Calculated properties

Ba4 Pd3 (C2/m, no. 12) | r²SCAN (remark: the magnetic order is undecided) | largest atomic moment 0.03 μB | magnetisation 0.01 T | size of the spin polarisation at Fermi level 4 %
Bi3CuGe6O18 (P1) | r²SCAN | largest atomic moment 0.93 μB | magnetisation 0.06 T
Ti2N (Cmcm) | r²SCAN | largest atomic moment 0.20 μB | magnetisation 0.00 T | size of the spin polarisation at Fermi level 0.00 % | lead of parallel spins over the best other order -7 meV per magnetic atom
MnPd12Cu6 (R-3) | r²SCAN | largest atomic moment 4.15 μB | magnetisation 0.00 T | size of the spin polarisation at Fermi level 0.00 % | lead of parallel spins over the best other order -9 meV per magnetic atom
Fe₃P (triiron phosphide) (I4̄, no. 82) | r²SCAN | largest atomic moment 2.66 μB | magnetisation 1.79 T | size of the spin polarisation at Fermi level 36 % | lead of parallel spins over the best other order 49 meV per magnetic atom [observed: ordered moment = 1.25 μB (Fe3P type, for Fe, Fe(III) site, neutron diffraction), saturation magnetisation = 1.19 T (tetragonal, 293 K)]
TiVIr2 (Cmcm) | r²SCAN | largest atomic moment 0.90 μB | magnetisation 0.00 T | size of the spin polarisation at Fermi level 0.00 % | lead of parallel spins over the best other order -14 meV per magnetic atom
Co7 Cr1 Nb8 O48 Sr16 (C2/m, no. 12) | r2SCAN+U | largest atomic moment 2.34 μB | magnetisation 0.04 T | lead of parallel spins over the best other order 2 meV per magnetic atom
Mn1 Zn8 (I4/mmm, no. 139) | r²SCAN | largest atomic moment 3.69 μB | magnetisation 0.00 T | size of the spin polarisation at Fermi level 0.00 % | lead of parallel spins over the best other order -11 meV per magnetic atom
Bi8 Ge1 O48 Sr16 Y7 (P1, no. 1) | r2SCANh (remark: the magnetic order is undecided) | largest atomic moment 0.16 μB | magnetisation 0.01 T
Co5 Ir2 (C2/m, no. 12) | r²SCAN | largest atomic moment 2.09 μB | magnetisation 1.59 T | size of the spin polarisation at Fermi level 65 % | lead of parallel spins over the best other order 102 meV per magnetic atom
Al3 As1 Cr4 Mg4 S16 (P2/m, no. 10) | r²SCAN | largest atomic moment 2.76 μB | magnetisation 0.00 T | lead of parallel spins over the best other order -10 meV per magnetic atom
Mo3FeB3 (Cmcm) | r²SCAN | largest atomic moment 1.74 μB | magnetisation 0.27 T | size of the spin polarisation at Fermi level 15 % | lead of parallel spins over the best other order 27 meV per magnetic atom
O8 Sn1 V3 (P2, no. 3) | HSE06 | largest atomic moment 0.81 μB | magnetisation 0.29 T | lead of parallel spins over the best other order 3 meV per magnetic atom
Cu1 Mg1 O7 P2 (P1̄, no. 2) | r2SCAN+U+rVV10 | largest atomic moment 0.75 μB | magnetisation 0.00 T | lead of parallel spins over the best other order -6 meV per magnetic atom
F6 Mo1 Y1 (R3̄, no. 148) | r2SCAN+U | largest atomic moment 1.76 μB | magnetisation 0.00 T | lead of parallel spins over the best other order -1 meV per magnetic atom
Co3 S2 Sn2 (R3̄m, no. 166) | r²SCAN (remark: the magnetic order is undecided) | largest atomic moment 0.44 μB | magnetisation 0.11 T | size of the spin polarisation at Fermi level 100 % | lead of parallel spins over the best other order 4 meV per magnetic atom [observed: ordered moment = 0.28 μB (rhombohedral shandite, single crystal, for Co, 8 K, elastic neutron scattering), net moment = 0.129 μB/atom (roughly, at 2 K, by SQUID magnetometry, on a single crystal)]
Ge1 Mn1 Ru2 (Fm3̄m, no. 225) | r²SCAN | largest atomic moment 3.38 μB | magnetisation 0.00 T | size of the spin polarisation at Fermi level 0.00 % | lead of parallel spins over the best other order -77 meV per magnetic atom [observed: ordered moment = 3.8 μB (for Mn, neutron diffraction)]
C1 La5 Sn3 (P6₃/mcm, no. 193) | r²SCAN | largest atomic moment 0.08 μB | magnetisation 0.04 T | size of the spin polarisation at Fermi level 50 %
Sr7CuRu8F48 (P1) | r²SCAN (remark: the magnetic order is undecided) | largest atomic moment 1.19 μB | magnetisation 0.07 T | lead of parallel spins over the best other order 0.0 meV per magnetic atom
Na1 O7 V3 (P1, no. 1) | r2SCANh | largest atomic moment 1.46 μB | magnetisation 0.00 T | lead of parallel spins over the best other order -4 meV per magnetic atom
UN (R-3m) | r²SCAN | largest atomic moment 1.55 μB | magnetisation 0.00 T | size of the spin polarisation at Fermi level 0.00 % | lead of parallel spins over the best other order -16 meV per magnetic atom [observed: UN (NaCl type, Fm-3m): ordered moment = 0.75 μB (for U, extrapolated to 0 K, neutron diffraction)]
Ti2S3 (C2/m) | r²SCAN (remark: the magnetic order is undecided) | largest atomic moment 0.23 μB | magnetisation 0.00 T | size of the spin polarisation at Fermi level 0.00 % | lead of parallel spins over the best other order -2 meV per magnetic atom
MnAsS3 (C2/m) | r2SCAN+rVV10 | largest atomic moment 4.34 μB | magnetisation 0.00 T | lead of parallel spins over the best other order -43 meV per magnetic atom
Li3 Ni4 O8 Sb1 (P1̄, no. 2) | r2SCAN+U | largest atomic moment 1.66 μB | magnetisation 0.00 T | lead of parallel spins over the best other order -49 meV per magnetic atom